Calculated properties

ScV2Al4 in I4/mmm, #139 by r²SCAN -> volume 16 Å³/atom
TiTaN in P3m1, #156 by PBEsol -> volume 13 Å³/atom
Ti2AlGe3 in Pmmn by r²SCAN -> volume 16 Å³/atom
BiAs2S4 in P1, #1 by r²SCAN+rVV10 -> volume 25 Å³/atom
Ba3MnSb2O9 in C2/c, #15 by r²SCAN+U -> volume 15 Å³/atom
SrPrAl3O7 in Cmm2 by r²SCAN -> volume 13 Å³/atom
Ba2Sc2O5 in Ima2, #46 by r²SCAN -> volume 16 Å³/atom
MgSnO3 in R3c, #161 by HSEsol -> volume 11 Å³/atom
LiCr(PO4)F in P-1 by r²SCAN+rVV10 -> volume 10 Å³/atom
Gd2CoSn6 in Cmmm, #65 by r²SCAN -> volume 24 Å³/atom
BiGa2S4 in P4/nnc, #126 by r²SCAN+rVV10 -> volume 24 Å³/atom
4Hc-TaSe2 in P63mc by vdW-DF3-opt2 -> volume 22 Å³/atom; vs measured: volume 21.75 Å³/atom (diffraction)
TlPd2S3 in P-3m1, #164 by r²SCAN -> volume 22 Å³/atom
BaTi5O11 in P21/c by r²SCANh -> volume 12 Å³/atom; vs measured: volume 11.77 Å³/atom (diffraction)
K3SbS3 in P213, #198 by r²SCAN+rVV10 -> volume 30 Å³/atom
Sc5SnTe5 in C2/m, #12 by r²SCAN+rVV10 -> volume 27 Å³/atom